DFT results

triclinic V5ZrAg2Te8 (P-1) was studied in r2SCAN, where its formation energy equals -0.57 eV per atom.
Within HSE06, rock-salt KI is found to have a calculated smallest direct band-gap energy E_g,dir of 5.03 eV. Experiment gives KI (Fm-3m) a band gap of 6.0 eV (rocksalt).
Within r2SCAN, K3AgO (Pm-3m) is found to have a shear elastic modulus of 12 GPa and a Young's modulus of 30 GPa.
pyrite-type MgSe2 (Pa-3) was studied in Meep, on r²SCAN with the gap of HSE06, where its WGP extinction ratio at 193 nm equals 35.4 dB and its WGP transmittance at 193 nm equals 19 %.
Within r²SCAN, at 0 K, by one route, KTi2SbO6 (Pma2) is found to have a spontaneous polarization P_s of 129.2 μC/cm2.
rhombohedral AlZnAsSe (R3m) (temperature: 300, grain: 20) was studied in Boltzmann equation in PET-MAD, on a structure that the potential relaxed and DFT didn't, where its coherence fraction κ_C/κ_L at room temperature (MLIP, BTE) equals 0.41 %, its fraction of the scattering of heat-carrying phonons arising from four-phonon (4ph) processes at room temperature in a Boltzmann transport calculation with a machine learning interatomic potential (MLIP) equals 12.2 %, its Λ_50 at room temperature (phonon BTE, MLIP) equals 101.0 nm, its MLIP lattice thermal conductivity in the a direction at room temperature from the phonon BTE equals 19.26 W/(m·K), its lattice thermal conductivity κ_b at room temperature from BTE calculations with an ML potential equals 19.26 W/(m·K) and its lattice thermal conductivity κ_L in the c direction at room temperature from the phonon BTE with a machine learning interatomic potential equals 17.04 W/(m·K).
cubic Ti6AlMgN8 (Fm-3m) was studied in PBEsol, where its ρ equals 5.06 g cm⁻³, its energy above the convex hull of competing phases equals 47 meV atom⁻¹ and its Fermi-level density of states equals 0.27 per eV per atom.
Within HSE06, rhombohedral Tm6SeO12 (R-3) is found to have a volume of 12.5 Å^3/atom.
Within r²SCAN+rVV10, zinc-blende BePo is found to have a ρ of 7.24 g cm⁻³, an energy above the convex hull of competing phases of -105 meV atom⁻¹ and an energy of cohesion of 3.28 eV per atom. Experiment gives it a density of 7.3 g/cm³ (sphalerite).
the (110) tetragonal Mo2B surface (I4/m) was studied in r2SCAN, where its E_surf equals 3.27 J/m².
Within Boltzmann transport at a constant relaxation time (r²SCAN's bands fitted to HSE06's, with spin-orbit coupling), tetragonal GaZn2HgCu3SiTe8 (P-4) (temperature: 600, bands: hse06, doping: 19) is found to have a Seebeck coefficient at 600 K and an electron concentration of 10¹⁹ cm⁻³ in the constant relaxation time approximation of -195 μV/K, a transport effective mass at an electron density of 10¹⁹ cm⁻³ and 600 K of 0.22 m_0, a N_v*K* (n-type, 10¹⁹ cm⁻³, 600 K) of 0.9, a maximum n-type power factor at 600 K (τ = 10 fs) of 6.1 μW/(cm K²), a maximum n-type power factor along the best axis at 600 K (τ = 10 fs) of 6.3 μW/(cm K²) and a thermoelectric power factor (PF) anisotropy ratio, best/worst axis, with electron doping optimized for the best axis (T = 600 K) of 1.1.
Within r2SCAN, monoclinic Ir3Sr2O8 (C2/m) is found to have a net magnetization of 0.00 μB per atom.
Within r²SCAN+rVV10, monoclinic VNaO3 (Cc) is found to have a volume of 10.7 Å^3/atom. Experimentally, VNaO3 (Pnma) has a volume of 13.85 Å³/atom (diffraction).
trigonal SnGeSb2Te2 (P3m1) was studied in r²SCAN+rVV10, where its ρ equals 6.34 g cm⁻³, its energy of cohesion equals 3.11 eV per atom and its Fermi-level density of states equals 0.016 per eV per atom.
Within r2SCAN, the (112) orthorhombic ReWTa2 surface (Cmmm) is found to have an E_surf of 3.16 J/m².
the (101) tetragonal La2GeS surface (I41/amd) was studied in r2SCAN, where its workfunction equals 2.83 eV.
Within Boltzmann equation in r²SCAN+U, Cu3PdO3 (C2/c) (temperature: 300) (remark: without scattering by spins) is found to have an isotropically averaged lattice contribution to the thermal conductivity at room temperature (DFT+U, r2SCAN functional) of 13.8 W/(m·K), a κ_lat along the lowest-conductivity axis (T = 300 K, BTE, r²SCAN+U) of 12.41 W/(m·K) and a lattice thermal conductivity anisotropy κ_max/κ_min at room temperature (r2SCAN+U, BTE) of 1.23.
γ-TeO2 (P212121) was studied in harmonic phonons in HSE06 (as a correction to r²SCAN's), where its HSE06 mean phonon frequency ⟨ω⟩ equals 339 1/cm, its ZPE (HSE06) equals 63.0 meV atom⁻¹, its wavenumber of the softest cell-doubling phonon with the HSE06 hybrid functional (negative when imaginary) equals 37 1/cm, its maximum phonon frequency (HSE06) equals 846 1/cm, its HSE06 mean force constant of O equals 216 N/m and its O-projected mean phonon frequency ⟨ω⟩ from HSE06 equals 418 1/cm.
orthorhombic WV4Ta2Ti3O20 (Cmmm) was studied in Meep, on r²SCAN+U with the gap of HSE06, where its WGP extinction ratio at 193 nm equals 46.2 dB and its WGP transmittance at 193 nm equals 27 %.
Within anisotropic Eliashberg theory in r²SCAN, rhombohedral Be6Cu (R-3) (spin-orbit: if heavy) is found to have an anisotropic Eliashberg T_c (r2SCAN, with any spin-orbit correction) of 0.2 K.
monoclinic GaHgCsTe3 (C2/c) (temperature: 300) was studied in Boltzmann equation in PET-MAD, on a structure that the potential relaxed and DFT didn't, where its coherence fraction κ_C/κ_L at room temperature (MLIP, BTE) equals 32.00 %, its fraction of the scattering of heat-carrying phonons arising from four-phonon (4ph) processes at room temperature in a Boltzmann transport calculation with a machine learning interatomic potential (MLIP) equals 15.0 %, its Λ_50 at room temperature (phonon BTE, MLIP) equals 16.9 nm, its MLIP lattice thermal conductivity in the a direction at room temperature from the phonon BTE equals 0.41 W/(m·K), its lattice thermal conductivity κ_b at room temperature from BTE calculations with an ML potential equals 0.40 W/(m·K) and its lattice thermal conductivity κ_L in the c direction at room temperature from the phonon BTE with a machine learning interatomic potential equals 0.23 W/(m·K).
orthorhombic CuRbTeS3 (Pmn21) was studied in r²SCAN+rVV10, where its ρ equals 3.90 g cm⁻³, its energy above the convex hull of competing phases equals 25 meV atom⁻¹ and its energy of cohesion equals 3.30 eV per atom.
the (100) orthorhombic ordered Ge0.5Si0.5B3 surface (Imma) was studied in r2SCAN, where its E_surf equals 2.26 J/m².
Within r2SCAN, orthorhombic MoTa (Cmmm) is found to have a square root of the Fermi-surface average of v_F² of 7.24 10⁵ m/s, an ω_p (E ∥ a) of 7.23 eV, an ω_p,b of 5.85 eV and an ω_p,c of 6.73 eV.
Within r2SCAN, monoclinic Sn2Be2AsP3 (C2) is found to have a formation energy of -0.28 eV per atom.
cubic VMg3S4 (Pm-3m) (temperature: 300) was studied in r²SCAN+rVV10 (remark: without scattering by spins), where its max. principal κ_L (300 K, BTE, r2SCAN) equals 22.92 W/(m·K), its r2SCAN-BTE orientationally averaged lattice thermal conductivity at room temperature in the isotopically pure limit equals 23.70 W/(m·K), its phononic thermal conductivity κ_ph parallel to the crystallographic a axis at room temperature from the BTE at the r2SCAN level equals 22.92 W/(m·K), its b-axis lattice thermal conductivity at room temperature from the Boltzmann transport equation with r2SCAN equals 22.92 W/(m·K) and its c-axis κ_lat at room temperature from first-principles Boltzmann transport (r²SCAN) equals 22.92 W/(m·K).
cubic VGaO4 (F-43m) was studied in r2SCAN, where its ρ equals 2.30 g cm⁻³ and its energy of cohesion equals 5.43 eV per atom.
Within r²SCAN+rVV10, orthorhombic ThBa2Te4 (Pbam) is found to have a shear elastic modulus of 16 GPa and a Young's modulus of 41 GPa.
Ge3O3N2 (Cmc21) was studied in HSE06, where its calculated smallest direct band-gap energy E_g,dir equals 3.62 eV.
Within r2SCAN, the (201) surface of BaSr8La3O12 (P4/mmm) is found to have an E_surf of 0.57 J/m².
Within r²SCAN, from the optical spectrum, monoclinic Ti18Sc17N36 (C2/m) is found to have an intraband plasma frequency of 3.24 eV.
Within HSE06, rhombohedral Zn2LuLiTe4 (R3m) is found to have a HSE06 minimum same-k energy spacing from the lowest conduction band to the next near the conduction band minimum (up to 5 eV) of 1.63 eV and a HSE06-calculated limited DOS effective mass of electrons of 1.42 m_0.